| crystal | symmetry | system | observed | functional | remark | result |
|---|---|---|---|---|---|---|
| LaY(11-20) surface | R3m, no. 160 | 7.4 Å thin film | - | DFT-PBE | - | work function φ 2.82 eV |
| TiNbSi4(110) surface | F222, no. 22 | 6.3 Å thin film | - | rev-vdW-DF2 | - | work function φ 4.48 eV |
| InGaS3(11-20) surface | R3c, no. 161 | 6.4 Å thin film | - | HSE06@PBE | - | VBM depth below vacuum 6.90 eV |
| AgTeSe2 | I4/mmm, no. 139 | - | - | MACE-MPA-0 (machine-learned potential) | - | Debye temperature Θ_D from the average sound velocity 212.1 K |
| Ge (germanium) | - | (311) face, 5.2 Å slab, dangling bonds saturated with H | - | DFT-PBE | - | z_max − z_min of the non-H nuclei in the slab 3.812 Å; d_min (non-H atoms only) 2.462 Å |
| K2PtC2 | - | (11-20) film, with a thickness of about 10 Å, orientation given in the ordered crystal's own axes | - | DFT (LDA) | - | calculated lowest direct band-gap energy E_dir 0.587 eV |
| InGa3Se3S | P3m1 | - | - | HSE06@PBE | - | calculated max. energy gap near E_F 1.415 eV; calculated gap between the highest occupied and lowest unoccupied levels 1.415 eV |
| BiSbTe3 | P2/m, no. 10 | - | - | r²SCAN+D4 | - | average electron effective mass 0.12 mₑ |
| rutile (titanium dioxide) | - | (100) face, 4.6 Å thin film | TiO2 (rutile, P42/mnm): mean surface energy = 2.2 J/m² (anhydrous surface) | PBE+U | doubtful: it includes the strain energy of another functional's geometry | surface energy per unit area 0.73 J m⁻² |
| TaNbN2 | Pmm2 | - | - | DFT-PBEsol | - | a 2.863 Å; unit cell dimension b 2.930 Å; unit cell dimension c 5.072 Å |
| TaWS3Se | P3m1, no. 156 | neutral vacancy on the selenium sublattice, vs. pure elements, 24 atoms/cell | - | PBE+D3(BJ) | - | formation energy 3.23 eV |
| L10 PdAu | P4/mmm, no. 123 | - | - | DFT-PBE | doubtful: it includes the strain energy of another functional's geometry | mixing energy relative to Pd and Au in the Fm-3m structure -81.30 meV per atom |
| beta-silicon nitride | - | oxygen atom occupying a nitrogen lattice site (site 2 of 2), 1 out of 16 | undoped Si3N4 (amorphous): band gap = 5.0 eV (298 K) | DFT-PBE | doubtful | calculated max. energy gap near E_F 4.159 eV |
| BiCl (bismuth monochloride) | C2/m, no. 12 | neutral vacancy on the bismuth sublattice (3-fold site), 24-atom supercell, Cl-rich conditions | - | rVV10 | - | formation energy -0.23 eV |
| Hg8S3Se3Te2 | P3m1 | Br substituting for Se (site 3 of 3), 1 in 9 | - | DFT (LDA) | - | a 4.297 Å; unit cell dimension c 28.15 Å; average nearest-neighbor distance at the 4-coordinate dopant site 2.931 Å; atomic volume change ΔΩ/Ω_0 0.972 % |
| SnGePI | Pmn21, no. 31 | - | - | rev-vdW-DF2 | - | m_h* (harmonic average over directions) 0.665 mₑ |
| In3Ga2AsSb4 | R3m, no. 160 | - | - | DFT-PBEsol | - | a 4.440 Å; unit cell dimension c 54.53 Å |
| AlN (aluminum nitride) | Fm-3m, no. 225 | - | AlN (P63mc): electronic permittivity = 4.6; AlN (wurtzite, P63mc): refractive index = 2.2 (300 K) | DFT-PBEsol | - | relative permittivity ε_r (electronic contribution, averaged over directions) 5.153; static refractive index n(0) averaged over directions 2.270; birefringence n_∥ − n_⊥ relative to the optic axis 0.000 |
| Sn3Si2GeC6 | Cm, no. 8 | - | - | PET-OMAD-S (machine-learned potential) | - | bulk modulus 158 GPa |
| ScB7N8 | Cm | neutral N vacancy (site 7 of 8), 48-atom cell | - | PBE+D2 | - | max. atomic spin moment m_s 0.045 μB |
| HZn2AsO5 | P-1 | - | HZn2AsO5 (Pnnm): formation enthalpy = -1402 kJ/mol, or -1.614 eV/atom (powder, 298.15 K, acid-solution calorimetry in 5 N HCl) | revTPSS | doubtful: it includes the strain energy of another functional's geometry | formation enthalpy -1.26 eV per atom |
| Rh | Fm-3m | (001) surface, 5.7 Å film | - | WC | doubtful: it includes the strain energy of another functional's geometry | surface energy per unit area 2.73 J m⁻² |
| LiFeP(100) surface | P4/nmm, no. 129 | 5.5 Å thin film | - | DFT-PBEsol | doubtful | N(E) within ~0.2 eV of E_F 0.967 states/eV per atom |
| ScVGe4 | F222 | (110) surface, 6.6 Å film | - | DFT (LDA) | doubtful: it includes the strain energy of another functional's geometry | surface energy per unit area 1.38 J m⁻² |